Calculated properties

Task: estimate the r²SCAN result for Ca2Cu2I [#194].
Answer: ρ 4.30 g/cc, E_hull (compound itself excluded from the hull) -9 meV/atom, atomization energy per atom 3.29 eV per atom and N(EF) 0.41 per eV per atom

Task: estimate the r²SCAN result for ScRu2In [#225] (remark: the magnetic order is undecided).
Answer: maximum atomic magnetic moment μ_max 0.19 μ_B, saturation magnetic polarisation Js 0.07 T, abs(P(EF)) 19 % and min(E_non-FM) − EFM 0.9 meV per magnetic atom

Task: estimate the r²SCAN+rVV10, from the Fermi surface result for CoAl3Te [#129].
Answer: mean intraband plasma frequency 3.42 eV

Q: What does PBEsol, Reuss's bound at 300 K give for Fe2P-type dinickel phosphide?
A: The BR (300 K, PBEsol) is 204 GPa.

Q: What does RPBE give for Be2SiS4 [#121] (compare: mixture)?
A: The volume V from the Hammer–Hansen–Nørskov functional (RPBE) is 17.88 A^3/atom and the formation energy computed using the RPBE functional is -0.774 eV per atom.

Q: What does PBEsol give for LiCdInS2 [#156]?
A: The enthalpy of formation is -0.7 eV per atom.

Task: estimate the HSE06 result for Rb3RhF6 [Fm-3m].
Answer: computed smallest valence-to-conduction band separation at the same k-point 4.79 eV

Task: estimate the r²SCAN result for AgBi2MgO6 [#146] (remark: the magnetic order is undecided).
Answer: magnetization M 0.1 μB per atom

Task: estimate the r²SCAN result for Li2SrMg2Pt [P-3m1].
Answer: highest Γ-point phonon frequency without LO–TO splitting 385 cm⁻¹, lowest optical phonon frequency 25 cm⁻¹ and vibrational frequency of strontium moving in phase with its own copies 53 cm⁻¹

Task: estimate the r²SCAN result for TlAlO2 [#227].
Answer: V/N 16 A^3/atom
Experimentally, TlAlO2 (R-3m) has a volume of 14.90 Å³/atom (diffraction).

Q: What does PBEsol give for cesium lead trifluoride [#8]?
A: The V/N is 22 A^3/atom.
Measurements on CsPbF3 (Pm-3m) find a volume of 22.12 Å³/atom (diffraction).

Task: estimate the GW (G0W0@r²SCAN) result for LaZnPO [P3m1].
Answer: computed bandgap 2.3 eV
In experiments on LaZnPO (phase not stated), the optical gap is 1.7 eV (direct allowed; weak absorption tail below 3 eV, assigned with bulk data and calculations, optical absorption).

Q: What does r²SCAN+rVV10 give for orthorhombic perovskite barium hafnium sulfide?
A: The ρ is 5.62 g/cc, the E_hull (compound itself excluded from the hull) is -28 meV/atom and the atomization energy per atom is 5.79 eV per atom.

Q: What does r²SCAN give for HfTiH3 [#12]?
A: The highest Γ-point phonon frequency without LO–TO splitting is 1410 cm⁻¹, the lowest optical phonon frequency is 134 cm⁻¹ and the vibrational frequency of hydrogen moving in phase with its own copies is 1222 cm⁻¹.

Q: What does r²SCAN+rVV10 give for α-magnesium dichloride?
A: The V/N is 22 A^3/atom.
In experiments on MgCl2 (R-3m), the volume is 21.88 Å³/atom (diffraction).

Q: What does PBEsol give for chalcopyrite copper aluminum sulfide [#122]?
A: The V/N is 18 A^3/atom.
Experiment gives it a volume of 18.57 Å³/atom (diffraction).